DFT results

[GGA-PBEsol] BaTeS2 (P-421m): bulk modulus B_0 = 41 GPa
[PBE+D3] BiSbSeTe2 (P21/m), sheet, 2 layers: ionization potential (IP) = 5.00 eV
[GGA-PBEsol] Fe2CoPt(0 0 1) slab (Cmcm), film thickness 8.1 Å: density of states within about 0.2 eV of the Fermi energy = 0.768 states/eV per atom, spin polarization near the Fermi level = -50.28 %, maximum local spin moment = 3.008 Bohr magnetons
[LDA] BaGe (Cmcm), Cs at the Ba position, on 1 of 16 sublattice sites: density of states within about 0.4 eV of the Fermi energy = 0.433 states/eV per atom
[GGA-PBEsol] TiCo(1 1 0) slab (Pm-3m), film thickness 8.3 Å (remark: doubtful): magnetization M = 0.00 μB per atom
[r²SCAN] Si2CGe (P3m1), neutral Si-on-Ge antisite defect (site 1 of 3), 36-atom simulation cell, with respect to the elemental phases (remark: doubtful: it includes the strain energy of another functional's geometry): ΔE_f = -0.29 eV
[r²SCAN] Sc4InAl2GaN8 (P2/m): harmonic mean of the directional hole effective masses = 0.325 mₑ
[LDA] InBr (Cmcm), 2D sheet, layer count 1: cleavage energy = 0.39 J/m^2
[PET-MAD-S 1.6 (machine-learned potential)] Zn5Se3Te2 (Imm2): wavenumber of the lowest-lying optical phonon at the Brillouin zone centre (negative if imaginary) = 50.15 cm-1
[r²SCAN] HfTa3C4 (R-3m), P at the C position (next to 2 Hf and 4 Ta), +3% biaxial strain in the (111) plane, 1/16 doping: substitutional energy = 1.10 eV
[LDA] Ti2Ag(1 1 0) slab (I4/mmm), film thickness 4.0 Å: vacuum work function = 4.12 eV
[GGA-PBE] Sc2Se2Te, neutral vacancy on the Se sublattice (6-fold site) in a sheet, 35 atoms per supercell: thickness d from the bottommost to the topmost atom = 6.479 Å, average outward displacement of the defect's nearest neighbors = 0.047 Å, maximum host-atom displacement = 0.079 Å
[GGA-PBE] Ag3Sb (Pmmn): density of states within about 0.4 eV of the Fermi energy = 0.237 states/eV per atom
[GGA-PBEsol] B1 InN(0 0 1) slab, film thickness 11.6 Å (remark: doubtful): vacuum work function = 4.32 eV
[GGA-PBE] Mg2Cd3Te5 (Cm), neutral vacancy on the Te sublattice (site 2 of 5), 30-atom simulation cell, with respect to the elemental phases: ΔE_f = 3.15 eV
[GGA-PBE] TiSi(1 0 0) slab (Cmmm), film thickness 9.0 Å: vacuum work function = 3.87 eV
[GGA-PBE] In2GaAs3(11-20) slab (P3m1), film thickness 8.4 Å: calculated lowest direct bandgap = 0.978 eV
[GGA-PBEsol] AgAlS2 (P3m1): calculated largest energy gap near the Fermi level = 1.785 eV, calculated occupied-unoccupied gap = 1.785 eV; vs expt.: AgAlS2 (I-42d): band gap 3.13 eV (single crystal, room-temperature gap)
[MACE-MPA-0 (machine-learned potential)] rock-salt HfC (Fm-3m), (001) surface, 18.6 Å film: specific surface energy = 2.01 J/m^2; vs expt.: HfC (phase not stated): mean surface energy 1.825 J/m² (1773 K, multiphase equilibrium)
[LDA] Nb2W2S5Se3 (P3m1), neutral Se vacancy (site 1 of 3), 36-atom cell (remark: doubtful): density of states within about 0.4 eV of the Fermi energy = 0.338 states/eV per atom
[GGA-PBEsol] NbHfV2O8 (C222): magnetization M = 0.25 μB per atom
[GGA-PBE] Lu2TaNbO8 (P2): calculated band-gap energy = 3.78 eV
[r²SCAN] ScInN2 (Pmmn): calculated largest energy gap near the Fermi level = 2.188 eV, calculated occupied-unoccupied gap = 2.188 eV
[PET-MAD-S 1.6 (machine-learned potential)] MgTiB4 (P6/mmm): stiffness matrix element C44 = 104.7 GPa